First-principles data

[PBE] NiPtGeSi [P2₁]: average volume per atom = 14.4 Å³/atom
[PBEsol] zinc-blende HgSe [F4̄3m]: average volume per atom = 28.9 Å³/atom; vs experiment: volume = 28.07 Å³/atom (diffraction)
[rSCAN] α-GeSe, atomically thin sheet, 4-layer: calculated Eg^dir = 1.197 eV; vs experiment: GeSe (Pnma): smallest direct gap = 1.52 eV (nanostructure, 4 layers, diffuse reflectance)
[WC] clausthalite (PbSe), (001)-oriented surface, 15.3 Å thin film (remark: doubtful: it includes the strain energy of another functional's geometry): surface energy = 0.26 J m-2
[LDA] C [Fmmm]: average volume per atom = 8.7 Å³/atom; vs experiment: volume = 8.74 Å³/atom (diffraction)
[LDA] δ-TiH₂ [Fm3̄m], (111)-oriented surface, 17.9 Å thin film (remark: doubtful: it includes the strain energy of another functional's geometry): surface energy = 1.85 J m-2
[vdW-DF-C09] NiCoSi₄ [R3̄m], (112̄0)-oriented surface, 7.5 Å thin film: density of states within about 0.2 eV of the Fermi energy = 0.380 states/eV per atom
[PBEsol] TiSiO₄ [P2/c], N replacing O (N_O) (next to 2 Si and 1 Ti), with 4.17% nitrogen: net μ_spin per cell = 1 μB, maximum site-projected spin moment = 0.528 μB
[PBE] NiCoSi [F4̄3m], (110)-oriented surface, 5.7 Å thin film: surface energy = 1.64 J m-2
[r2SCAN] AlGa₂P₃ [I4̄m2], (100)-oriented surface, 3.9 Å thin film: ionization energy = 6.00 eV
[RPBE] ordered Hf₀.₂₅Zr₀.₇₅ [P6̄m2], (112̄0)-oriented surface, 6.4 Å thin film: calculated energy band gap = 0.00 eV
[MACE-MPA-0 (machine-learned potential)] CuZrSi₂ [P4/nmm], Ga replacing Si (Ga_Si) (8-fold site), 1 out of 16: substitution energy = 0.39 eV